Q: What does r2SCAN give for CaAu2Si2 (space group I4/mmm)?
A: The cell volume per atom is 18.9 Å3/atom.
In the lab, it shows a volume of 18.70 Å³/atom (diffraction).

Task: estimate the r2SCAN result for MgInGaTe4 (space group I-4).
Answer: cell volume per atom 34.1 Å3/atom

Q: What does r2SCAN give for RhGa2Si2 (space group C2/m)?
A: The cell volume per atom is 15.7 Å3/atom.

Task: estimate the r2SCAN result for Zr8O3N2 (space group R-3m).
Answer: cell volume per atom 14.8 Å3/atom

Q: What does r²SCANh give for BaWO4 (space group P21/c)?
A: The cell volume per atom is 14.8 Å3/atom.

Q: What does r2SCAN give for B2 NiAl (space group Pm-3m)?
A: The cell volume per atom is 11.7 Å3/atom.
Experiment gives it a volume of 11.96 Å³/atom (diffraction).

Task: estimate the HSE06 result for Al2TeS2 (space group I41md).
Answer: cell volume per atom 25.8 Å3/atom

Task: estimate the r2SCAN result for Zr4InSn7 (space group I-4m2).
Answer: cell volume per atom 23.0 Å3/atom

Task: estimate the r2SCAN result for Lu2CdSe4 (space group Fd-3m).
Answer: cell volume per atom 27.6 Å3/atom

Q: What does r²SCAN+rVV10 give for Na2CuAs (space group Cmcm)?
A: The cell volume per atom is 20.4 Å3/atom.

Task: estimate the HSE06 result for wolframite-type zinc tungsten oxide.
Answer: cell volume per atom 11.1 Å3/atom
Experimentally, it has a volume of 11.07 Å³/atom (293 K, diffraction).

Q: What does r²SCAN+rVV10 give for Mn3FeGe2 (space group Amm2)?
A: The cell volume per atom is 13.7 Å3/atom.

Task: estimate the r²SCAN+rVV10 result for perovskite HoGaO3.
Answer: cell volume per atom 10.8 Å3/atom

Q: What does r2SCAN give for double perovskite barium manganese tungstate?
A: The cell volume per atom is 13.8 Å3/atom.

Q: What does r²SCAN+rVV10 give for Hg4Se3S (space group P-4m2)?
A: The cell volume per atom is 28.1 Å3/atom.

Q: What does r2SCAN give for Zr2GaN (space group P63/mmc)?
A: The cell volume per atom is 16.1 Å3/atom.

Task: estimate the PBEsol result for Bi6NbO12 (space group R-3).
Answer: cell volume per atom 14.9 Å3/atom

Q: What does r²SCANh give for 6H-Ba4Ta2O9 (space group P63/m)?
A: The cell volume per atom is 17.6 Å3/atom.
Experimentally, it has a volume of 17.83 Å³/atom (diffraction).

Q: What does r2SCAN give for trigonal BaSi2 (space group P-3m1)?
A: The cell volume per atom is 25.7 Å3/atom.
As measured, it has a volume of 25.20 Å³/atom (diffraction).

Q: What does r²SCAN+rVV10 give for pyrochlore Tl2Ge2O7?
A: The cell volume per atom is 11.0 Å3/atom.

Task: estimate the r2SCAN result for Ba4Fe2S4I5 (space group I4/m).
Answer: cell volume per atom 33.4 Å3/atom
Experiment gives Ba4Fe2S4I5 (I4/m) a volume of 32.34 Å³/atom (153 K, diffraction).

Task: estimate the r2SCAN result for CaTi2N3 (space group P-3m1).
Answer: cell volume per atom 10.8 Å3/atom

Q: What does HSEsol give for TlTeI3 (space group P21/c)?
A: The cell volume per atom is 40.8 Å3/atom.

Task: estimate the r2SCAN result for KLaI4 (space group P2/c).
Answer: cell volume per atom 50.5 Å3/atom